First-principles data

| Crystal | Space group | Case | Functional | Remark | Result | observed |
|---|---|---|---|---|---|---|
| anatase-type O2Zr | I41/amd, no. 141 | -2.25% uniaxial strain along [001], other dimensions held | DFT (PBEsol) | without LO-TO splitting | highest-frequency Γ mode without LO–TO splitting 628 cm⁻¹ | unstrained O2Zr (monoclinic, P21/c): highest zone-centre phonon 757 cm⁻¹ (highest Raman-active mode, Raman spectroscopy) |
| B2 AlRu | - | - | PET-OMat-S (machine-learned potential) | - | total-energy difference E − E_P213 -171.1 meV/atom | - |
| BeZnS2 | P3m1 | - | GLLB-SC | - | hole conductivity effective mass (directional harmonic mean) 0.607 m0 | - |
| KC8 | P6/mmm | - | PET-OMat-S (machine-learned potential) | - | mean atomic volume 12.7 Å3/atom | - |
| BiClTe | P63mc, no. 186 | -1% biaxial strain in the (0001) plane | PBE+D3(BJ) | - | unit cell dimension a 4.202 angstrom; cell parameter along the c axis 12.59 angstrom; density 6.417 g/cc; mean distance to the closest neighbouring atom 2.985 angstrom; smallest first-neighbour distance of bismuth 2.972 angstrom; longest Bi bond length in the first coordination shell 3.011 angstrom | unstrained BiClTe (P63mc): a = 4.241 Å |
| K2TaNbS6 | P4/mmm | - | revTPSS | - | D(E) averaged from about 0.2 eV below to about 0.2 eV above E_F 0.326 states/eV per atom | - |
| Cu2ZnSnS4 | I-4 | +0.5% uniaxial strain along [001] | DFT (PBEsol) | - | mean atomic volume 19.5 Å3/atom | unstrained Cu2ZnSnS4 (I-4): volume 20.02 Å³/atom (293 K, diffraction) |
| Cu2Sb | P4/nmm, no. 129 | - | DFT (PBEsol) | - | mean atomic volume 15.8 Å3/atom | volume 16.28 Å³/atom (diffraction) |
| N2VW | Pmn21, no. 31 | +1.5% biaxial strain in the (001) plane | DFT (r2SCAN) | - | D(E) averaged from about 0.2 eV below to about 0.2 eV above E_F 0.638 states/eV per atom; strain energy 3.584 meV/atom; average in-plane normal stress (+ tensile, − compressive) 3.959 GPa | - |
| Ba3O8Ti3 | C2/m, no. 12 | +2% uniaxial strain along [100], other dimensions held | DFT (PBE) | - | mean distance to the closest neighbouring atom 2.160 angstrom; smallest first-neighbour distance of oxygen 1.901 angstrom; longest O bond length in the first coordination shell 2.083 angstrom | - |
| TaNbW2O8 | Cmm2 | -1% biaxial strain in the (010) plane | PET-OMat-S (machine-learned potential) | doubtful: it relaxed to a cell whose proportions differ from the given one's by over 8% | strain energy 3.792 meV/atom; average in-plane normal stress (+ tensile, − compressive) -4.994 GPa | - |
| TaNb2HfC3 | R3m | - | MACE-MPA-0 (machine-learned potential) | - | elastic modulus C11 451.9 GPa; elastic modulus C12 172.0 GPa; elastic modulus C13 152.3 GPa; elastic modulus C33 359.4 GPa; elastic modulus C44 -3.57 GPa | - |
| Ag4Cl3F | P4/mmm, no. 123 | - | SevenNet-0 (machine-learned potential) | without LO-TO splitting | highest-frequency Γ mode without LO–TO splitting 257 cm⁻¹ | - |
| PtS4Ti | P2/m, no. 10 | - | LDA (VWN) | - | hole conductivity effective mass (directional harmonic mean) 0.469 m0 | - |
| CdZnP2S6 | C2 | +1% biaxial strain in the (001) plane | PBE+D3(BJ) | - | unit cell dimension a 6.118 angstrom; unit-cell parameter b 10.60 angstrom; cell parameter along the c axis 6.706 angstrom; density 3.459 g/cc; mean distance to the closest neighbouring atom 2.160 angstrom; smallest first-neighbour distance of zinc 2.564 angstrom | - |
| BrCaPPb | Pmm2, no. 25 | - | hybrid DFT (HSE06) | - | calculated smallest valence-to-conduction band gap at the same k-point 1.630 eV | - |
| Ga3O6Sc | Cm, no. 8 | +3% biaxial strain in the (001) plane | DFT (PBEsol) | - | mean atomic volume 11.6 Å3/atom | - |
| CrPS4 | C2/m, no. 12 | -0.75% biaxial strain in the (001) plane | DFT (r2SCAN) | - | maximum atom-resolved spin moment 2.752 μ_B | unstrained CrPS4 (C2/m): ordered moment 2.8 μB (for Cr, 3 K, neutron powder diffraction) |
| half-Heusler HfNiSn | - | -4.5% uniaxial strain along [111] | PET-MAD-S 1.6 (machine-learned potential) | - | strain energy 23.54 meV/atom; uniaxial stress (tension positive) -9.271 GPa | - |
| AgNa5Te3 | P-62m, no. 189 | - | DFT (PBEsol) | - | density 3.459 g/cc; mean distance to the closest neighbouring atom 2.915 angstrom; unit cell dimension a 8.616 angstrom; cell parameter along the c axis 4.522 angstrom; average distance from the Na site to its first coordination shell 3.217 angstrom | - |
| HfN2W | P-6, no. 174 | -2.25% biaxial strain in the (0001) plane | PET-OMat-S (machine-learned potential) | - | strain energy 22.68 meV/atom; average in-plane normal stress (+ tensile, − compressive) -14.12 GPa | - |
| LiTaO3 | C2/c | - | GLLB-SC | - | calculated smallest valence-to-conduction band gap at the same k-point 6.799 eV | LiTaO3 (R3c): smallest direct gap 4.9 eV (298 K) |
| BaO6PbSn2 | P4/mmm, no. 123 | - | DFT (LDA) | doubtful | hole conductivity effective mass (directional harmonic mean) 1.432 m0 | - |
| cubic HfO7V2 | Pa-3, no. 205 | +0.8% biaxial strain in the (111) plane | PET-OMat-S (machine-learned potential) | - | mean atomic volume 18.2 Å3/atom | unstrained HfO7V2 (Pa-3): volume 16.77 Å³/atom (diffraction) |